Formula  Space group  System  Method  Remark  Result  experiment
hcp Tl  -  -  revPBE+SOC  -  density of states within about 0.2 eV of the Fermi energy 0.379 states/eV per atom; mean Fermi velocity ⟨v<sub>F</sub>⟩ 12.02 10⁵ m/s  -
rhombohedral GaCu<sub>2</sub>Ba  R-3m, rhombohedral  -  r2SCAN+D3(BJ)  -  density of states within about 0.2 eV of the Fermi energy 0.470 states/eV per atom; mean Fermi velocity ⟨v<sub>F</sub>⟩ 6.121 10⁵ m/s  -
trigonal MoTiN<sub>2</sub> (10-10)  P-3m1, trigonal  5.0 Å thin film  DFT-PBE  -  density of states within about 0.2 eV of the Fermi energy 0.524 states/eV per atom  -
monoclinic MoW<sub>2</sub>Ta (001)  C2/c, monoclinic  9.0 Å thin film  WC  -  density of states within about 0.2 eV of the Fermi energy 0.672 states/eV per atom  -
trigonal Ta<sub>2</sub>ZrC<sub>3</sub> (10-10)  P-3m1, trigonal  11.0 Å thin film  DFT-PBE  -  density of states within about 0.2 eV of the Fermi energy 0.288 states/eV per atom  -
orthorhombic WTa (100)  Cmmm, orthorhombic  6.5 Å thin film  DFT-PBEsol  -  density of states within about 0.2 eV of the Fermi energy 1.573 states/eV per atom  -
LiBi  P4/mmm  (110) surface, 14.2 Å film  optB86b-vdW  -  density of states within about 0.2 eV of the Fermi energy 0.430 states/eV per atom  -
TiGeSi  C2/c  (001) surface, 6.5 Å film  DFT (LDA)  -  density of states within about 0.2 eV of the Fermi energy 0.955 states/eV per atom  -
L12-ordered Fe<sub>3</sub>Pt  -  -  DFT (LDA)  -  density of states within about 0.2 eV of the Fermi energy 1.297 states/eV per atom; mean Fermi velocity ⟨v<sub>F</sub>⟩ 2.940 10⁵ m/s; spin polarization near E<sub>F</sub> -33.21 %; max. atomic spin moment m<sub>s</sub> 2.579 Bohr magnetons  ordered moment = 2.7 μB (for Fe)
rhombohedral Ti<sub>2</sub>Te<sub>2</sub>P  R-3m, rhombohedral  sheet, 2-layer stack  optB88-vdW  -  density of states within about 0.2 eV of the Fermi energy 0.461 states/eV per atom  -
hexagonal AlAg (11-20)  P-6m2, hexagonal  10.4 Å thin film  DFT-r2SCAN  doubtful  density of states within about 0.2 eV of the Fermi energy 0.269 states/eV per atom  -
orthorhombic CdPt<sub>2</sub>Sr<sub>2</sub> (100)  Immm, orthorhombic  4.5 Å thin film  DFT-r2SCAN  doubtful  density of states within about 0.2 eV of the Fermi energy 0.278 states/eV per atom  -
FeSe  P4/nmm  -  DFT (LDA)  doubtful  density of states within about 0.2 eV of the Fermi energy 0.754 states/eV per atom; mean Fermi velocity ⟨v<sub>F</sub>⟩ 2.551 10⁵ m/s  -
InPd<sub>2</sub>Lu<sub>2</sub>  -  (100) film, thickness t ≈ 8 Å (ordered-cell indices), Hf substitution at the outermost Lu sites  DFT-r2SCAN  doubtful  density of states within about 0.2 eV of the Fermi energy 0.711 states/eV per atom  -
anti-CdI2-type Ti<sub>2</sub>O (10-10)  -  10.3 Å thin film  DFT (LDA)  -  density of states within about 0.2 eV of the Fermi energy 1.198 states/eV per atom  -
γ-Nb<sub>4</sub>N<sub>3</sub> (100)  I4/mmm, tetragonal  10.9 Å thin film  DFT-PBEsol  -  density of states within about 0.2 eV of the Fermi energy 0.463 states/eV per atom  -
monoclinic NbAsP  C2/m, monoclinic  -  DFT-r2SCAN  -  density of states within about 0.2 eV of the Fermi energy 0.108 states/eV per atom  -
orthorhombic NiPtGe<sub>2</sub> (110)  Pmc2<sub>1</sub>, orthorhombic  12.4 Å thin film  DFT-PBE  -  density of states within about 0.2 eV of the Fermi energy 0.333 states/eV per atom  -
trigonal Sn<sub>2</sub>CGe  P3m1, trigonal  -  DFT-PBEsol  -  density of states within about 0.2 eV of the Fermi energy 0.211 states/eV per atom; mean Fermi velocity ⟨v<sub>F</sub>⟩ 4.070 10⁵ m/s  -
FeSn2  I4/mcm  (101) surface, 4.1 Å film  DFT-r2SCAN  not the ground state  density of states within about 0.2 eV of the Fermi energy 0.608 states/eV per atom; spin polarization near E<sub>F</sub> 7.12 %; max. atomic spin moment m<sub>s</sub> 2.660 Bohr magnetons  -
antifluorite Be2B  Fm-3m  (111) surface, 7.9 Å film  DFT-PBEsol  -  density of states within about 0.2 eV of the Fermi energy 0.173 states/eV per atom  -
monoclinic ordered NiP<sub>0.5</sub>As<sub>0.5</sub>  C2/m, monoclinic  -  RPBE  -  density of states within about 0.2 eV of the Fermi energy 0.446 states/eV per atom  -
orthorhombic Al<sub>4</sub>WTi (010)  Amm2, orthorhombic  5.7 Å thin film  DFT-PBEsol  -  density of states within about 0.2 eV of the Fermi energy 0.820 states/eV per atom  -
rhombohedral NbHfCN (11-20)  R3m, rhombohedral  6.4 Å thin film  DFT-PBE  doubtful  density of states within about 0.2 eV of the Fermi energy 0.468 states/eV per atom  -
Al2NP  R-3m  -  DFT-r2SCAN  -  density of states within about 0.2 eV of the Fermi energy 0.181 states/eV per atom; mean Fermi velocity ⟨v<sub>F</sub>⟩ 8.370 10⁵ m/s  -
lautite (CuAsS)  Pnma, orthorhombic  (001) face, 8.0 Å thin film  DFT-r2SCAN  -  density of states within about 0.2 eV of the Fermi energy 0.527 states/eV per atom  -
orthorhombic AuLa  Cmcm, orthorhombic  -  DFT-r2SCAN  -  density of states within about 0.2 eV of the Fermi energy 0.681 states/eV per atom; mean Fermi velocity ⟨v<sub>F</sub>⟩ 4.750 10⁵ m/s  -
hexagonal GaGdMg (10-10)  P-62m, hexagonal  6.3 Å thin film  DFT-PBEsol  doubtful  density of states within about 0.2 eV of the Fermi energy 1.204 states/eV per atom; spin polarization near E<sub>F</sub> -13.57 %  -
Zr  -  (0001) film, ca. 8 Å thick, outermost zirconium exchanged for niobium  DFT-PBE  -  density of states within about 0.2 eV of the Fermi energy 1.543 states/eV per atom  -
rock-salt ZrN  Fm-3m  (110) surface, 8.1 Å film  DFT-PBEsol  -  density of states within about 0.2 eV of the Fermi energy 0.526 states/eV per atom  -
cubic AlNi (001)  P2<sub>1</sub>3, cubic  6.9 Å thin film  DFT-PBE  -  density of states within about 0.2 eV of the Fermi energy 0.500 states/eV per atom  -
monoclinic ordered NiGe<sub>0.5</sub>Si<sub>0.5</sub> (001)  P2<sub>1</sub>, monoclinic  9.2 Å thin film  DFT-PBEsol  -  density of states within about 0.2 eV of the Fermi energy 0.315 states/eV per atom  -